{"compound": "hexagonal diamond (carbon)", "system": "under biaxial strain of +1% in the (0001) plane", "method": "GGA-PBE", "hole mass (harmonic mean over directions) [m_e]": 0.458, "energy relative to the unstrained cell [meV/atom]": 4.083, "mean in-plane stress, positive in tension [GPa]": 12.26, "measured": "unstrained C (diamond, Fd-3m): hole mass = 0.75 m_e (Hall effective mass)"}
{"compound": "tantalum phosphide", "space_group": "#109", "method": "PET-OMAD-S (machine-learned potential)", "shear modulus (Hill average) [GPa]": 108.6, "Young's modulus (Hill average) [GPa]": 276.3, "elastic constant C11 [GPa]": 337.8, "elastic constant C12 [GPa]": 168.8, "elastic constant C13 [GPa]": 138.0, "elastic constant C33 [GPa]": 271.6}
{"compound": "β-silicon carbide", "method": "PET-MAD-S 1.6 (machine-learned potential)", "volume [Å³/atom]": 10.3, "measured": "volume = 10.35 Å³/atom (diffraction)"}
{"compound": "trigonal Te", "space_group": "P3221", "system": "-1.6% biaxial strain in the (0001) plane", "method": "r2SCAN+D3(BJ)", "volume [Å³/atom]": 33.4, "measured": "unstrained Te (P3121): volume = 33.94 Å³/atom (diffraction)"}
{"compound": "AlOI", "space_group": "Pmmn", "method": "PBE+D3(BJ)", "volume [Å³/atom]": 19.0}
{"compound": "LaYCr2O6", "space_group": "R3", "method": "HSE03", "net magnetic moment [μB/atom]": 0.00}
{"compound": "Zr5HfCN5", "space_group": "#156", "method": "PET-OMat-S (machine-learned potential)", "volume [Å³/atom]": 12.2}
{"compound": "PtIrSi2 (platinum iridium silicide)", "space_group": "#11", "method": "LDA", "density of states within about 0.2 eV of the Fermi level [states/eV per atom]": 0.139}
{"compound": "CdBi2Se4 (cadmium bismuth selenide)", "system": "2D sheet", "method": "GGA-PBEsol", "mean in-plane Young's modulus of the sheet [N/m]": 82.47}
{"compound": "Cu3AgBr4 (copper silver bromide)", "space_group": "#215", "method": "GGA-PBEsol", "volume [Å³/atom]": 23.4}
{"compound": "HfZrSiO6", "space_group": "#156", "method": "r²SCAN", "density [g/cm³]": 7.360, "mean distance to the nearest neighbour [Å]": 1.983, "lattice constant a [Å]": 3.562, "lattice constant c [Å]": 8.085, "mean distance from the Si site to its 8 nearest neighbours [Å]": 2.017}
{"compound": "zinc-blende CuCl", "space_group": "F-43m", "method": "GGA-PBEsol", "hole mass (harmonic mean over directions) [m_e]": 0.696, "measured": "hole mass = 2 m_e (experimental value from a literature table)"}
{"compound": "Ce-Pd-Ga compound CePdGa6", "space_group": "#123", "system": "under biaxial strain of -2% in the (100) plane", "method": "SevenNet-0 (machine-learned potential)", "energy relative to the unstrained cell [meV/atom]": 3.823, "mean in-plane stress, positive in tension [GPa]": -1.687}
{"compound": "HFeO2", "space_group": "Pmn21", "system": "+0.8% biaxial strain in the (001) plane", "method": "SevenNet-l3i5 (machine-learned potential)", "volume [Å³/atom]": 8.7, "measured": "unstrained HFeO2 (Cmc21): volume = 9.32 Å³/atom (diffraction)"}
{"compound": "wurtzite zinc(II) oxide", "space_group": "#186", "system": "+3% (0001) biaxial strain, out-of-plane dimension fixed", "method": "GGA-PBEsol", "energy relative to the unstrained cell [meV/atom]": 17.85, "mean in-plane stress, positive in tension [GPa]": 8.799}
{"compound": "alpha-germanium monotelluride", "system": "under biaxial strain of -0.8% in the (0001) plane", "method": "GGA-PBEsol", "lattice constant a [Å]": 4.129, "lattice constant c [Å]": 10.54, "density [g/cm³]": 6.406, "mean distance to the nearest neighbour [Å]": 2.822, "shortest distance from Ge to its first shell of neighbours [Å]": 2.822, "longest distance from Ge to its first shell of neighbours [Å]": 3.116, "measured": "unstrained GeTe (R3m): a = 4.16, c = 10.677 Å (powder XRD), density = 6.2 g/cm³"}